compound  space group  system  theory  V/N [Å³ per atom]  observed
Nb6C2N  P312, #149  -  MACE-MPA-0 (machine-learned potential)  14.0  -
CuAu6  P4/mmm, #123  -  HISS+SOC  18.0  -
MgRuSc2  P4/mmm, #123  at 1.5 GPa  HSE06  19.8  -
AuNiY2C  P4/mmm, #123  -  optB86b-vdW  18.0  -
As2SSe2  C2/m, #12  -  rev-vdW-DF2  22.7  -
tetragonal rutile vanadium dioxide  -  at 5 GPa  PBEsol  9.4  VO2 (P42/mnm) at ambient pressure: volume 9.77 Å³/atom (diffraction)
ordered Si0.5Ge0.3Sn0.2  R3m, #160  at 1 GPa  HSE06  23.3  -
ZnNbTi2  Cmmm, #65  -  PBEsol  15.9  -
Ag3TaS3Se  R3m  -  r2SCAN  28.6  -
NiCo2Nb  P4/mmm, #123  -  MACE-MPA-0 (machine-learned potential)  12.3  -
lanthanum trialuminide (LaAl3)  R-3m, #166  -  r2SCAN  21.1  -
NiCuLa3  Cmcm, #63  -  PBEsol  24.6  -